Compound  Space group  Case  Functional  Remark  Result  experimental value
Y5Pb3  P63/mcm  +3% biaxial strain in the (10-10) plane  PET-OMAD-S (machine-learned potential)  -  volume 29.6 Å³/atom  -
Sc₂Ru₃Cu₃C₂  P4mm  -  revPBE  -  electronic density of states near the Fermi level (within about 0.2 eV) 0.424 states/eV per atom  -
GaBNAs  P3m1  at the lattice parameters of GaBNP  PBE+D4  without LO-TO splitting  highest Γ-point phonon frequency 958 cm^-1  -
rhombohedral Cr₂Se₃  -  +1.2% biaxial strain parallel to (0001)  SevenNet-l3i5 (machine-learned potential)  -  volume 20.8 Å³/atom  unstrained Cr2Se3 (R-3): volume 19.49 Å³/atom (diffraction)
IrCuAl  C2/m  -  PBE+SOC  -  electronic density of states near the Fermi level (within about 0.2 eV) 0.519 states/eV per atom  -
SnBiSbSe₄  -  two-dimensional structure  r²SCAN  doubtful  ionization potential 5.69 eV  -
HfSi₂C₃  P3m1  -  SevenNet-0 (machine-learned potential)  -  bulk modulus 196 GPa  -
Hf₃Zr₂C₂N₃  Cm  -3% biaxial strain parallel to (100)  PBE  -  calculated bandgap 0.00 eV  -
LaYAlGaO₆  R3  +3% biaxial strain parallel to (0001), zero out-of-plane strain  PBE0@PBE  -  calculated lowest direct band-gap energy E_dir 6.021 eV  -
Te  Pm3̄m  at 3 GPa  PBEsol  -  electronic density of states near the Fermi level (within about 0.2 eV) 0.548 states/eV per atom  -
CuAl₅  P3̄m1  -  LDA  -  electronic density of states near the Fermi level (within about 0.4 eV) 0.356 states/eV per atom  -
A15 V3Si  Pm-3n  -2% biaxial strain in the (111) plane  AM05  -  volume 12.3 Å³/atom  unstrained V3Si (Pm-3n): volume 13.03 Å³/atom (diffraction)
HgFeF₄  I4/mcm  -  PBE+U  -  formation energy -2.09 eV/atom  -
HfZrVSe₆  P3m1  -  r²SCAN  -  magnetization M 0.22 μ_B/atom  -
TaCu  C2/m  +2% biaxial strain parallel to (010)  LDA (VWN)  -  electronic density of states near the Fermi level (within about 0.2 eV) 0.763 states/eV per atom  -
Ba2LiScO4  P4/mmm  -  SevenNet-0 (machine-learned potential)  -  formation energy -2.70 eV/atom  -